Task: estimate the PBEsol result for Co5Al4Sn (space group P4/mmm).
Answer: volume per atom 11.9 A^3/atom

Q: What does r2SCAN give for magnesium tetraphosphide (space group P21/c)?
A: The formation energy per atom is -0.40 eV/atom.

Task: estimate the SevenNet-0 (machine-learned potential) result for Rb3La3S3Te2Se (space group Cm).
Answer: volume per atom 35.3 A^3/atom

Q: What does DD-RSH-CAM give for ordered Ga0.25Al0.75N (space group Amm2) (-1% [100] uniaxial strain)?
A: The calculated smallest valence-to-conduction band gap at the same k-point is 5.276 eV.
In the lab, Ga0.25Al0.75N (alloy, wurtzite, P63mc) shows a band gap of 5.25 eV (film, 300 K, deep-UV photoluminescence).

Q: What does HSEsol give for BeZn2Te3 (space group P3m1) (2 GPa)?
A: The volume per atom is 25.1 A^3/atom.

Task: estimate the PET-OMat-S+D3(BJ) (machine-learned potential) result for Cs2MoOF5 (space group I4mm) (remark: without LO-TO splitting).
Answer: highest phonon wavenumber at q = 0 (without LO–TO splitting) 848 cm-1

Task: estimate the PBEsol result for CaAuAs (space group P63mc).
Answer: volume per atom 21.6 A^3/atom

Q: What does r2SCAN+rVV10 give for CoTeI (space group Pmmn) (+2.4% uniaxial deformation along [100], cell otherwise fixed) (remark: without LO-TO splitting)?
A: The highest phonon wavenumber at q = 0 (without LO–TO splitting) is 251 cm-1.

Task: estimate the PET-OMAD-S (machine-learned potential) result for TaMoW2 (space group Fm-3m).
Answer: Hill shear modulus 94.99 GPa, E_Hill 254.0 GPa, C11 397.8 GPa, C12 190.8 GPa, C44 89.71 GPa and Voigt-Reuss-Hill Poisson ratio ν_VRH 0.337

Q: What does HSE06 give for Cu2HgZrSe2Te2 (space group Fmm2) (+2% biaxial strain in the (100) plane)?
A: The volume per atom is 28.2 A^3/atom.

Q: What does TASK give for B5N4Sb (space group I-4)?
A: The harmonic mean of the directional hole effective masses is 0.790 mₑ.

Q: What does LDA give for AgInC4N4 (space group P-43m) (at 6 GPa)?
A: The static dielectric constant κ is 3.5.

Task: estimate the PET-OMAD-S (machine-learned potential) result for Ta2Nb (space group I4/mmm).
Answer: volume per atom 17.6 A^3/atom

Q: What does PET-OMat-S (machine-learned potential) give for Ti3Cu2Al3 (space group P3m1)?
A: The compression modulus is 98 GPa.

Q: What does PET-OMAD-S (machine-learned potential) give for Ba2AuSb (space group Fm-3m)?
A: The speed of sound (longitudinal, polycrystalline) is 2.805 km/s, the transverse acoustic velocity vT in polycrystalline form is 1.526 km/s and the Debye characteristic temperature from elastic data is 157.1 K.

Q: What does LDA (VWN) give for Ti3SnN2 (space group P63/mmc)?
A: The electronic DOS in a window of about ±0.4 eV centered on the Fermi energy is 0.563 states/eV per atom.

Q: What does HSE03 give for CaRhP (space group P63/mmc) (lattice parameters set to CaAuP values)?
A: The net magnetic moment μ is 0.00 μB per atom.

Q: What does LDA give for MgScIrCu (space group F-43m)?
A: The volume per atom is 15.1 A^3/atom.

Task: estimate the PET-OMat-S (machine-learned potential) result for TaNbMoRh (space group P4mm).
Answer: volume per atom 16.6 A^3/atom

Q: What does HSE12s+SOC give for Ti4Al3 (space group P6/mmm) (remark: without LO-TO splitting)?
A: The highest phonon wavenumber at q = 0 (without LO–TO splitting) is 506 cm-1.

Task: estimate the HSE06 result for Mo2PtCo (space group Pmm2).
Answer: minimum optical phonon frequency ω_min at the Γ point (imaginary modes negative) 111.0 cm-1

Task: estimate the r2SCAN result for ordered Na0.5Li0.5SnBr3 (space group R3).
Answer: static dielectric constant κ 11.3

Task: estimate the HSE06 result for BaCaAuAs (space group F-43m).
Answer: calculated band gap 0.78 eV

Task: estimate the r2SCAN result for SrCu2 (space group Fd-3m).
Answer: electronic DOS in a window of about ±0.2 eV centered on the Fermi energy 0.656 states/eV per atom

Task: estimate the r2SCAN+D3(BJ) result for Mo3S3Se2Te (space group Cm) (ε_biax = -1.5% in the (001) plane) (remark: without LO-TO splitting).
Answer: highest phonon wavenumber at q = 0 (without LO–TO splitting) 435 cm-1

Task: estimate the r2SCAN result for CsScCdF6 (space group P312).
Answer: minimum optical phonon frequency ω_min at the Γ point (imaginary modes negative) 58.85 cm-1

Task: estimate the MACE-MPA-0 (machine-learned potential) result for HfCuZn4 (space group P6/mmm).
Answer: volume per atom 15.2 A^3/atom

Q: What does PBEsol give for ordered Mg0.6Cd0.2Hg0.2Se0.2Te0.8 (space group Cm)?
A: The volume per atom is 32.3 A^3/atom.

Task: estimate the LDA result for Cd3Hg2S4Te (space group Imm2).
Answer: compression modulus 60 GPa

Task: estimate the PBEsol result for LuCoPO (space group P4/nmm) (+1.5% biaxial strain in (001), no Poisson relaxation).
Answer: electronic DOS in a window of about ±0.2 eV centered on the Fermi energy 0.301 states/eV per atom, DOS spin polarization near EF 16.57 %, maximum spin magnetic moment on a single atom 0.466 μ_B, strain energy Es 6.113 meV per atom and avg. in-plane stress (+ = tension) 4.742 GPa

Task: estimate the PBEsol result for K6O2S (space group P-31m) (remark: without LO-TO splitting).
Answer: highest phonon wavenumber at q = 0 (without LO–TO splitting) 292 cm-1

Task: estimate the HSE06 result for CsRbCd2As2 (space group P-3m1).
Answer: calculated band gap 0.45 eV